{"compound": "wurtzite AlSb", "system": "-1.5% isotropic strain within the (0001) plane", "method": "MACE-MPA-0+D3(BJ) (machine-learned potential)", "average volume per atom [Å³ per atom]": 28.4, "measured": "unstrained AlSb (F-43m): volume 28.86 Å³/atom (diffraction)"}
{"compound": "LiAuS", "space_group": "Fddd", "system": "+3% biaxial strain in the (100) plane", "method": "HSE06@PBE", "theoretical minimum direct band gap [eV]": 2.113}
{"compound": "Pb2GeSe3", "space_group": "P-3m1", "system": "-0.5% biaxial strain in the (10-10) plane", "method": "DFT-PBE", "E(ε) − E(0) [meV atom⁻¹]": 0.402, "mean biaxial stress (tension positive) [GPa]": -0.466}
{"compound": "ordered Mg0.5Zn0.5O", "space_group": "No. 156", "system": "P3m1 configuration, 50% heteroatomic pairs", "method": "HSE06@PBE", "theoretical energy gap [eV]": 3.58, "measured": "Mg0.5Zn0.5O (alloy): band gap 4.5 eV (film, metastable solid solution)"}
{"compound": "Hf2TaS3Te3", "space_group": "Cm", "method": "vdW-DF", "theoretical energy gap [eV]": 0.00}
{"compound": "Ta3WMo2", "space_group": "Amm2", "system": "-2.25% uniaxial strain along [010]", "method": "EAM (force field)", "average volume per atom [Å³ per atom]": 16.6}
{"compound": "double perovskite LiBa2ReO6", "method": "MACE-MPA-0 (machine-learned potential)", "E_form [eV per atom]": -2.47}
{"compound": "Mn5S8", "space_group": "C2/m", "method": "RPBE", "remark": "doubtful: it includes the strain energy of another functional's geometry", "E_form [eV per atom]": -0.48}
{"compound": "anti-Ruddlesden-Popper Ca4Sb2O", "system": "-3% isotropic strain within the (001) plane", "method": "DFT-PBEsol", "average volume per atom [Å³ per atom]": 23.9, "measured": "unstrained Ca4Sb2O (I4/mmm): volume 25.53 Å³/atom (diffraction)"}
{"compound": "ordered Na0.5Li0.5CuSe", "space_group": "No. 99", "method": "PET-OMat-S (machine-learned potential)", "E_form [eV per atom]": -0.62}
{"compound": "InAuAl2P4", "space_group": "No. 25", "system": "lattice parameters set to InGaAl2P4 values", "method": "DFT-r2SCAN", "theoretical energy gap [eV]": 0.00}
{"compound": "6H-SiC", "system": "at 12 GPa, starting from the P63mc structure (form 2)", "method": "AM05", "average volume per atom [Å³ per atom]": 9.9, "measured": "SiC (6-layer polytype, P63mc) at ambient pressure: volume 10.36 Å³/atom (diffraction)"}